Simulation summary

## rhombohedral Mg (space group R-3m, #166), (0001) surface, film 13.1 angstroms in thickness
PBE results
E_vac − EF: 3.71 eV
lab value: Mg (hcp, P63/mmc): work function 3.84 eV ((0001) face)